First-principles data

rhombohedral InBiTe2 (space group R-3m, rhombohedral) / PBEsol / second-order elastic constant C44 41.18 GPa / ν_VRH 0.249 / longitudinal wave velocity of the polycrystalline aggregate 3.023 km s⁻¹ / isotropic aggregate V_S 1.747 km s⁻¹ / Debye temperature from elastic wave velocities 181.6 K
LaIrH6 (space group R-3m) / MACE-MPA-0 (machine-learned potential) / second-order elastic constant C44 24.70 GPa / ν_VRH 0.282 / longitudinal wave velocity of the polycrystalline aggregate 3.970 km s⁻¹ / isotropic aggregate V_S 2.189 km s⁻¹ / Debye temperature from elastic wave velocities 342.5 K
CdCuOS (space group P4/nmm) / MACE-MPA-0 (machine-learned potential) / second-order elastic constant C44 7.69 GPa / ν_VRH 0.322
tetragonal In2AuAg5 (space group I4/mmm, tetragonal) / PET-OMAD-S (machine-learned potential) / second-order elastic constant C44 28.32 GPa / ν_VRH 0.401 / longitudinal wave velocity of the polycrystalline aggregate 3.330 km s⁻¹ / isotropic aggregate V_S 1.356 km s⁻¹ / Debye temperature from elastic wave velocities 175.1 K
tetragonal Ga2AgAsSe2 (space group I-4m2, tetragonal) / PET-MAD-S 1.6 (machine-learned potential) / second-order elastic constant C44 26.45 GPa / ν_VRH 0.316 / longitudinal wave velocity of the polycrystalline aggregate 3.997 km s⁻¹ / isotropic aggregate V_S 2.072 km s⁻¹ / Debye temperature from elastic wave velocities 238.5 K
tetragonal ordered In0.5Ga0.125Al0.375Sb (space group P-4m2, tetragonal) / PET-OMat-S (machine-learned potential) / second-order elastic constant C44 29.45 GPa / ν_VRH 0.276 / H_V (empirical estimate) 3.333 GPa / longitudinal wave velocity of the polycrystalline aggregate 3.797 km s⁻¹ / isotropic aggregate V_S 2.112 km s⁻¹ / Debye temperature from elastic wave velocities 217.8 K
LiAgAl2Te4 (space group I-4) / PET-MAD-S 1.6 (machine-learned potential) / second-order elastic constant C44 22.50 GPa / ν_VRH 0.306 / longitudinal wave velocity of the polycrystalline aggregate 3.533 km s⁻¹ / isotropic aggregate V_S 1.866 km s⁻¹ / Debye temperature from elastic wave velocities 199.3 K
tetragonal TaCs2OF5 (space group I4mm, tetragonal) / MACE-MPA-0 (machine-learned potential) / second-order elastic constant C44 4.21 GPa / ν_VRH 0.377 / longitudinal wave velocity of the polycrystalline aggregate 1.913 km s⁻¹ / isotropic aggregate V_S 0.850 km s⁻¹ / Debye temperature from elastic wave velocities 99.85 K
chalcopyrite CuInSe2 (space group I-42d) / PET-OMAD-S (machine-learned potential) / second-order elastic constant C44 29.99 GPa / maximum phonon frequency at Γ (simulation cell) 207.8 cm^-1 / ν_VRH 0.350 / longitudinal wave velocity of the polycrystalline aggregate 3.871 km s⁻¹ / isotropic aggregate V_S 1.859 km s⁻¹ / Debye temperature from elastic wave velocities 215.5 K [experimental value: Poisson's ratio 0.35 (polycrystal, 295 K, from pulse-echo speeds of sound), longitudinal speed of sound 4.143 km/s (polycrystal, 295 K, ultrasonic pulse-echo), transverse speed of sound 2.1 km/s (diamond-like, literature experiment), Debye temperature 222 K (limit T to 0 K)]
hexagonal SnGaZn2Zr2 (space group P-6m2, hexagonal) / PET-OMAD-S (machine-learned potential) / second-order elastic constant C44 77.73 GPa / ν_VRH 0.264 / longitudinal wave velocity of the polycrystalline aggregate 4.920 km s⁻¹ / isotropic aggregate V_S 2.785 km s⁻¹ / Debye temperature from elastic wave velocities 352.4 K
trigonal BiCs2F6 (space group P-3m1, trigonal) / PBEsol / second-order elastic constant C44 10.40 GPa / ν_VRH 0.305 / longitudinal wave velocity of the polycrystalline aggregate 2.499 km s⁻¹ / isotropic aggregate V_S 1.323 km s⁻¹ / Debye temperature from elastic wave velocities 161.4 K
tetragonal MgBa2 (space group I4/mmm, tetragonal) / PET-MAD-S 1.6 (machine-learned potential) / second-order elastic constant C44 10.00 GPa / ν_VRH 0.213 / longitudinal wave velocity of the polycrystalline aggregate 2.627 km s⁻¹ / isotropic aggregate V_S 1.586 km s⁻¹ / Debye temperature from elastic wave velocities 142.0 K
MgLaAg2 (space group R-3m) / MACE-MPA-0 (machine-learned potential) / second-order elastic constant C44 25.66 GPa / ν_VRH 0.329 / longitudinal wave velocity of the polycrystalline aggregate 3.528 km s⁻¹ / isotropic aggregate V_S 1.781 km s⁻¹ / Debye temperature from elastic wave velocities 204.4 K
rhombohedral TlCdAsSe (space group R3m, rhombohedral) / PET-OMat-S (machine-learned potential) / second-order elastic constant C44 13.85 GPa / ν_VRH 0.320 / longitudinal wave velocity of the polycrystalline aggregate 3.136 km s⁻¹ / isotropic aggregate V_S 1.614 km s⁻¹ / Debye temperature from elastic wave velocities 170.9 K
tetragonal PrSeF (space group P4/nmm, tetragonal) / SevenNet-l3i5 (machine-learned potential) / second-order elastic constant C44 38.06 GPa / ν_VRH 0.315 / longitudinal wave velocity of the polycrystalline aggregate 4.661 km s⁻¹ / isotropic aggregate V_S 2.421 km s⁻¹ / Debye temperature from elastic wave velocities 295.9 K
rhombohedral Al3AgTi2 (space group R-3m, rhombohedral) / SevenNet-0 (machine-learned potential) / second-order elastic constant C44 40.99 GPa / ν_VRH 0.324 / longitudinal wave velocity of the polycrystalline aggregate 6.131 km s⁻¹ / isotropic aggregate V_S 3.126 km s⁻¹ / Debye temperature from elastic wave velocities 408.8 K
hexagonal Sc2SbSe (space group P-6m2, hexagonal) / PET-MAD-S 1.6 (machine-learned potential) / second-order elastic constant C44 63.27 GPa / ν_VRH 0.244 / longitudinal wave velocity of the polycrystalline aggregate 5.167 km s⁻¹ / isotropic aggregate V_S 3.007 km s⁻¹ / Debye temperature from elastic wave velocities 347.3 K
tetragonal AuNaRb2O (space group P4/mmm, tetragonal) / MACE-MPA-0 (machine-learned potential) / second-order elastic constant C44 9.47 GPa / ν_VRH 0.264 / longitudinal wave velocity of the polycrystalline aggregate 2.669 km s⁻¹ / isotropic aggregate V_S 1.511 km s⁻¹ / Debye temperature from elastic wave velocities 162.1 K
hexagonal AlCu2Nb (space group P6_3/mmc, hexagonal) / SevenNet-0 (machine-learned potential) / second-order elastic constant C44 40.06 GPa / ν_VRH 0.388 / longitudinal wave velocity of the polycrystalline aggregate 5.372 km s⁻¹ / isotropic aggregate V_S 2.296 km s⁻¹ / Debye temperature from elastic wave velocities 316.3 K
tetragonal B2CS (space group I-42d, tetragonal) / SevenNet-l3i5 (machine-learned potential) / second-order elastic constant C44 186.6 GPa / ν_VRH 0.220 / longitudinal wave velocity of the polycrystalline aggregate 11.19 km s⁻¹ / isotropic aggregate V_S 6.709 km s⁻¹ / Debye temperature from elastic wave velocities 1062 K
ZnSe2C2O6F6 (space group R-3) / SevenNet-0+D3(BJ) (machine-learned potential) / second-order elastic constant C44 10.08 GPa / maximum phonon frequency at Γ (simulation cell) 1091 cm^-1 / ν_VRH 0.245
rhombohedral AuBa2O2Br (space group R-3m, rhombohedral) / MACE-MPA-0 (machine-learned potential) / second-order elastic constant C44 10.38 GPa / ν_VRH 0.355 / longitudinal wave velocity of the polycrystalline aggregate 3.009 km s⁻¹ / isotropic aggregate V_S 1.428 km s⁻¹ / Debye temperature from elastic wave velocities 156.7 K
rhombohedral ordered In0.6Ga0.4As0.4Sb0.6 (space group R3m, rhombohedral) / PBEsol / second-order elastic constant C44 23.02 GPa / ν_VRH 0.284 / H_V (empirical estimate) 3.846 GPa / longitudinal wave velocity of the polycrystalline aggregate 3.883 km s⁻¹ / isotropic aggregate V_S 2.132 km s⁻¹ / Debye temperature from elastic wave velocities 228.7 K
trigonal Nb2YK2CsO8 (space group P-3m1, trigonal) / SevenNet-l3i5 (machine-learned potential) / second-order elastic constant C44 20.23 GPa / maximum phonon frequency at Γ (simulation cell) 862.3 cm^-1 / ν_VRH 0.235 / longitudinal wave velocity of the polycrystalline aggregate 4.336 km s⁻¹ / isotropic aggregate V_S 2.551 km s⁻¹ / Debye temperature from elastic wave velocities 313.1 K